Calculated properties

Calculations on ordered Mg0.25Zn0.75S (space group P3m1) (biaxial ε∥ = +1.5%, (0001) plane) with r²SCAN+D3(BJ) yield a volume of 20.4 Å3/atom. Calculations on Sr2ZrTiO6 (space group Fm-3m) (on the lattice of Ba2ZrTiO6) with MACE-MPA-0 (machine-learned potential) (remark: without LO-TO splitting) yield a highest phonon wavenumber at q = 0 (without LO–TO splitting) of 745 cm⁻¹. With SCAN, we obtain for In2PAs (space group P3m1) (remark: doubtful: it includes the strain energy of another functional's geometry) a formation energy from the elements of -0.32 eV per atom. Calculations on GaAl5P5Sb (space group Cm) with GFN1-xTB (tight binding) yield a volume of 22.1 Å3/atom. Calculations on ScGa2AlN4 (space group P-42m) (biaxial ε∥ = -1%, (001) plane) with DFT (PBEsol) yield a strain along the (001) plane normal of 1.239 %. Calculations on TaNiAl2 (space group I4/mmm) (at 6 GPa) with DFT (PBE) yield an electronic DOS in a window of about ±0.2 eV centered on the Fermi energy of 0.761 states/eV per atom and a ⟨vF⟩ of 2.805 10⁵ m/s. In the lab, unstrained CdCl2 (R-3m) shows a band gap of 6.4 eV (single crystal, near-normal-incidence reflectance). With DFT (LDA), we obtain for CdCl2 (space group R-3m) (-0.75% strain applied along the [1-100] axis) a theoretical lowest direct bandgap of 3.309 eV. With PBE+U, we obtain for FeVBO4 (space group Pnma) a formation energy from the elements of -2.38 eV per atom. With DFT (r2SCAN), we obtain for Mg3Cu2P2S (space group P4/mmm) a volume of 15.9 Å3/atom. Calculations on ordered Sn0.5Ge0.25Si0.25 (space group P3m1) with PET-OMat-S (machine-learned potential) yield a shear modulus (VRH average) of 31.54 GPa, an E_Hill of 77.61 GPa, a second-order elastic constant C11 of 95.14 GPa, a second-order elastic constant C12 of 33.93 GPa, a second-order elastic constant C13 of 17.06 GPa and a second-order elastic constant C33 of 105.8 GPa. With DFT (LDA), we obtain for Li2LuCl5 (space group I4/m) (-2.25% strain applied along the [110] axis) a strain-induced change in total energy of 1.156 meV atom⁻¹ and a uniaxial stress σ (positive in tension) of -0.707 GPa. Calculations on HfV2N3 (space group I4/mmm) with DFT (PBE) (remark: doubtful: it includes the strain energy of another functional's geometry) yield a formation energy from the elements of -1.39 eV per atom. Calculations on La3Sc3Zn2C2 (space group P-4m2) with DFT (PBEsol) yield a formation energy from the elements of -0.18 eV per atom. Calculations on ordered CdSe0.25Te0.75 (space group P3m1) (biaxial ε∥ = +2%, (0001) plane) with r²SCAN+rVV10 yield a CBM effective mass of 0.09 m₀. When PbTiO3 (macedonite, P4mm) is measured, the formation enthalpy is -1198.7 kJ/mol, or -2.4847 eV/atom (298.15 K). With SevenNet-l3i5 (machine-learned potential), we obtain for cubic PbTiO3 (space group Pm-3m) a formation energy from the elements of -2.29 eV per atom. Calculations on Co3Ni4Cu (space group P4mm) with EAM (force field) yield a second-order elastic constant C44 of 110.0 GPa. Calculations on W2MoSi6 (space group C2/m) (biaxial ε∥ = +1%, (010) plane) with MACE-MPA-0 (machine-learned potential) yield a lowest zone-centre optic mode frequency (negative when imaginary) of 116.1 cm⁻¹. Experiment gives Cr3Si (Pm-3n) a Poisson's ratio of 0.286. Experiment gives Cr3Si (Pm-3n) a Debye temperature of 439 K (film, Bloch-Grüneisen fit with parallel resistor, resistivity fit). Calculations on A15 Cr3Si with DFT (r2SCAN) yield a νH of 0.237, a polycrystalline longitudinal sound velocity of 8.547 km s⁻¹, a polycrystalline transverse sound velocity of 5.018 km s⁻¹ and a Debye temperature from elastic constants of 739.4 K. With DFT (PBEsol), we obtain for InScAl2O6 (space group Imm2) a CBM effective mass of 0.45 m₀. Experimentally, unstrained BaTiO3 (P4mm) has a highest zone-centre phonon of 519 cm⁻¹ (polycrystal, Raman). With DFT (PBE), we obtain for tetragonal perovskite BaTiO3 (biaxial ε∥ = +2%, (110) plane) (remark: without LO-TO splitting) a highest phonon wavenumber at q = 0 (without LO–TO splitting) of 602 cm⁻¹. Calculations on V2TaNbO8 (space group C2/m) with DFT (PBE) yield a magnetic moment of 0.33 Bohr magnetons per atom. With DFT (LDA), we obtain for Co3Ni4Ge4 (space group P3m1) a volume of 11.5 Å3/atom. In experiments on Ga2AlN3 (alloy, P63mc), the band gap is 4.09 eV (film, photoluminescence peak). With PBE+D4, we obtain for Ga2AlN3 (space group P63mc) (+3.38% shear strain between [0001] and [11-20]) a theoretical lowest direct bandgap of 2.446 eV. With PET-OMat-S (machine-learned potential), we obtain for Fe2MnPd3Ni2 (space group Amm2) (remark: not the ground state) a volume of 13.4 Å3/atom. Calculations on BaMgB8 (space group Pmn21) with RPBE yield a theoretical Eg of 0.00 eV. With DFT (PBEsol), we obtain for alpha-SnCN2H5I3 (space group Amm2) a formation energy from the elements of -0.46 eV per atom. With SevenNet-0 (machine-learned potential), we obtain for TaSiC2 (space group P63mc) a shear modulus (VRH average) of 71.04 GPa, an E_Hill of 190.3 GPa, a second-order elastic constant C11 of 306.1 GPa, a second-order elastic constant C12 of 137.5 GPa, a second-order elastic constant C13 of 143.8 GPa and a second-order elastic constant C33 of 320.9 GPa. Calculations on ordered Cd0.5Zn0.5Se (space group I-42d) with Stillinger-Weber (force field) yield a shear modulus (VRH average) of 30.10 GPa, an E_Hill of 77.37 GPa, a second-order elastic constant C11 of 91.51 GPa, a second-order elastic constant C12 of 39.97 GPa, a second-order elastic constant C13 of 45.46 GPa and a second-order elastic constant C33 of 96.41 GPa. With rev-vdW-DF2, we obtain for VSi2C2Sn (space group P3m1) a crystal density of 4.978 g cm⁻³, an average distance from each atom to its closest neighbor of 2.052 Å, a lattice parameter a of 3.085 Å, a c-axis length of 20.22 Å and an average V-site bond length (first coordination sphere) of 2.546 Å. With PET-OMAD-S (machine-learned potential), we obtain for Ti4C3N (space group Pm-3m) a shear modulus (VRH average) of 167.4 GPa, an E_Hill of 414.1 GPa, a second-order elastic constant C11 of 544.1 GPa, a second-order elastic constant C12 of 121.6 GPa, a second-order elastic constant C44 of 143.2 GPa and a νH of 0.237. With DFT (PBEsol), we obtain for SrCaTiSnO6 (space group P4mm) a lowest zone-centre optic mode frequency (negative when imaginary) of -103.4 cm⁻¹ and a mean high-frequency relative permittivity of 4.959. With MACE-MPA-0 (machine-learned potential), we obtain for TaTiGe2 (space group Immm) a compression modulus of 174 GPa.